Calculated properties

Calculations on ordered Ga₁.₅Al₀.₅AsBi in Pm with WC yield a near-Fermi-level density of states (DOS, window half-width ≈ 0.4 eV) of 0.115 states/eV per atom. With PBE, we obtain for PtPdTe₄ (platinum palladium telluride) in P2/m a near-Fermi-level density of states (DOS, window half-width ≈ 0.4 eV) of 0.422 states/eV per atom. Calculations on a neutral vanadium vacancy defect (Va_V) in Cu3Au-type Pt₃V (supercell size: 32 atoms) with r2SCAN yield a near-Fermi-level density of states (DOS, window half-width ≈ 0.4 eV) of 0.936 states/eV per atom, a spin polarisation in the vicinity of the Fermi level of 48.84 %, a total magnetic moment per cell of 8.227 μ_B and a largest single-site spin moment (m_max) of 1.779 μ_B. Calculations on Ga3PSb2 in P3m1 with LDA yield a near-Fermi-level density of states (DOS, window half-width ≈ 0.4 eV) of 0.060 states/eV per atom. Calculations on TiCoSi (titanium cobalt silicide) in P6̄2m with SCAN (remark: doubtful: a missing or small moment may come from starting with too little spin, or none) yield a near-Fermi-level density of states (DOS, window half-width ≈ 0.4 eV) of 0.648 states/eV per atom. Calculations on neutral O at an interstitial site (Oᵢ) in L10 GaTi in P4/mmm (supercell size: 32 atoms) with LDA yield a near-Fermi-level density of states (DOS, window half-width ≈ 0.4 eV) of 0.667 states/eV per atom. With PBE+D3(BJ), we obtain for C substituting for N in Sc3NSe3 in P-62m (16.7% C) a near-Fermi-level density of states (DOS, window half-width ≈ 0.4 eV) of 0.141 states/eV per atom. Calculations on a Bi atom occupying a Nb lattice site (Bi_Nb) (3-fold site) in Ta₂NbN₃ (tantalum niobium nitride) in P3 (site fraction 1/6) with PBEsol yield a near-Fermi-level density of states (DOS, window half-width ≈ 0.4 eV) of 0.137 states/eV per atom. Calculations on a neutral P vacancy in Mg2Ni3P in R-3m (24-atom cell) with PBEsol yield a near-Fermi-level density of states (DOS, window half-width ≈ 0.4 eV) of 0.491 states/eV per atom. Calculations on intermetallic RuNi in R3̄m ((0001) biaxial strain ε = -0.8% (a {111} plane of the underlying cubic structure)) with LDA yield a near-Fermi-level density of states (DOS, window half-width ≈ 0.4 eV) of 1.329 states/eV per atom. With PBE, we obtain for a Zn atom occupying an Al lattice site (Zn_Al) (next to 8 Al and 4 Ta) in ordered Ta₀.₅Nb₀.₅Al₃ in P4/mmm (doped with 16.7% zinc) a near-Fermi-level density of states (DOS, window half-width ≈ 0.4 eV) of 0.303 states/eV per atom. Calculations on neutral B at an interstitial site (Bᵢ) in PdCrO₂ (palladium chromium oxide) in C2/m (supercell size: 32 atoms) with r2SCAN yield a near-Fermi-level density of states (DOS, window half-width ≈ 0.4 eV) of 0.251 states/eV per atom, a spin polarisation in the vicinity of the Fermi level of 1.95 %, a total magnetic moment per cell of 0.909 μ_B and a largest single-site spin moment (m_max) of 2.240 μ_B. Calculations on intermetallic FeRu₃ in Pm3̄m with revPBE yield a near-Fermi-level density of states (DOS, window half-width ≈ 0.4 eV) of 1.103 states/eV per atom, a spin polarisation in the vicinity of the Fermi level of -9.53 % and a largest single-site spin moment (m_max) of 1.673 μ_B. Calculations on a nanosheet of Hf₃SSe₇Ta with PBE (remark: doubtful) yield a near-Fermi-level density of states (DOS, window half-width ≈ 0.4 eV) of 0.306 states/eV per atom. Calculations on a Ni atom occupying a Cu lattice site (Ni_Cu) in Cu₂TlTe₂ (copper thallium telluride) in I4/mmm (doped with 25% nickel) with PBEsol yield a near-Fermi-level density of states (DOS, window half-width ≈ 0.4 eV) of 0.444 states/eV per atom. Calculations on neutral Li at an interstitial site (Liᵢ) in Ti₃AlN₄ (titanium aluminum nitride) in P3m1 (supercell size: 32 atoms) with PBE yield a near-Fermi-level density of states (DOS, window half-width ≈ 0.4 eV) of 0.505 states/eV per atom. With WC, we obtain for a Ge atom occupying an Al lattice site (Ge_Al) (next to 6 Al and 6 Ti) in intermetallic Ti₂RuAl₃ in I4̄m2 (doped with 16.7% germanium) a near-Fermi-level density of states (DOS, window half-width ≈ 0.4 eV) of 0.560 states/eV per atom. Calculations on intermetallic Ta₅NbW₆ in Cm with LDA yield a near-Fermi-level density of states (DOS, window half-width ≈ 0.4 eV) of 0.632 states/eV per atom and an energy relative to the composition-weighted average of NbW and TaW in their Amm2 forms of -4.262 meV/atom. Calculations on HfSi₈TaTi₄Zr₂ in Cm with WC yield a near-Fermi-level density of states (DOS, window half-width ≈ 0.4 eV) of 0.373 states/eV per atom. Measurements on Ir (Fm-3m) find a product of resistivity and mean free path of 3.8 10⁻¹⁶ Ω m² (film, 295 K, by Fuchs' model, Fuchs-Sondheimer fit of resistivity against thickness). With PBE, we obtain for fcc iridium a near-Fermi-level density of states (DOS, window half-width ≈ 0.4 eV) of 0.990 states/eV per atom, an orientationally averaged unscreened plasma frequency of 10.44 eV and a mean ρ_0 × λ over crystal directions of 3.731 10⁻¹⁶ Ω m². With PBEsol, we obtain for a neutral N vacancy defect (v_N) (next to 1 Hf, 3 Ti and 2 Zr) in HfZrTi₄N₆ (hafnium zirconium titanium nitride) in C2/m (supercell size: 24 atoms) a near-Fermi-level density of states (DOS, window half-width ≈ 0.4 eV) of 0.385 states/eV per atom. With PBEsol, we obtain for As₂CCa₃V in P6̄m2 a near-Fermi-level density of states (DOS, window half-width ≈ 0.4 eV) of 0.616 states/eV per atom, a spin polarisation in the vicinity of the Fermi level of 23.03 % and a largest single-site spin moment (m_max) of 1.788 μ_B. With PBEsol, we obtain for a neutral Nb vacancy defect (Va_Nb) in VNbO₄ (vanadium niobium oxide) in P2₁ (supercell size: 36 atoms) a near-Fermi-level density of states (DOS, window half-width ≈ 0.4 eV) of 0.331 states/eV per atom, a spin polarisation in the vicinity of the Fermi level of 82.70 %, a total magnetic moment per cell of 7 μ_B and a largest single-site spin moment (m_max) of 1.162 μ_B. With LDA, we obtain for Ga₄Bi₃Sb (gallium bismuth antimonide) in I4mm a near-Fermi-level density of states (DOS, window half-width ≈ 0.4 eV) of 0.343 states/eV per atom. Calculations on a Fe atom occupying a Ni lattice site (Fe_Ni) (site 2 of 2) in CoNi₃Si₈ (cobalt nickel silicide) in Pmmm (site fraction 1/6) with LAK (remark: doubtful) yield a near-Fermi-level density of states (DOS, window half-width ≈ 0.4 eV) of 0.189 states/eV per atom. Calculations on a Sb atom occupying a Si lattice site (Sb_Si) (site 1 of 5) in C₅GeSi₅Sn in P3m1 (site fraction 1/15) with LAK yield a near-Fermi-level density of states (DOS, window half-width ≈ 0.4 eV) of 0.174 states/eV per atom. With r2SCAN, we obtain for C substituting for N in Mn3SnN in R-3m (1 in 6) a near-Fermi-level density of states (DOS, window half-width ≈ 0.4 eV) of 0.456 states/eV per atom, a total magnetic moment per cell of 0.000 μ_B and a largest single-site spin moment (m_max) of 3.155 μ_B. With r2SCAN, we obtain for a Nb atom occupying a vanadium lattice site (Nb_V) in Ti₂TaVSi₄ (titanium tantalum vanadium silicide) in Pmm2 (site fraction 1/4) a near-Fermi-level density of states (DOS, window half-width ≈ 0.4 eV) of 0.498 states/eV per atom. With PBE+D3(BJ), we obtain for a P atom occupying a S lattice site (P_S) (site 7 of 7) in ordered WVS₃.₅Te₀.₅ in P3m1 (doped with 14.3% phosphorus) a near-Fermi-level density of states (DOS, window half-width ≈ 0.4 eV) of 0.552 states/eV per atom, a spin polarisation in the vicinity of the Fermi level of -16.79 %, a total magnetic moment per cell of 1.462 μ_B and a largest single-site spin moment (m_max) of 0.765 μ_B. Calculations on a Cd atom occupying a Pb lattice site (Cd_Pb) in intermetallic Pd₆ZnPb in P4/mmm (site fraction 1/4) with WC yield a near-Fermi-level density of states (DOS, window half-width ≈ 0.4 eV) of 0.848 states/eV per atom. Calculations on a neutral Ti vacancy (site 2 of 2) in Ti2NbTa2C5 in Cm (30-atom cell) with PBEsol yield a near-Fermi-level density of states (DOS, window half-width ≈ 0.4 eV) of 0.269 states/eV per atom. With LDA, we obtain for intermetallic NbW₂Mo₂ in I4mm a near-Fermi-level density of states (DOS, window half-width ≈ 0.4 eV) of 0.458 states/eV per atom.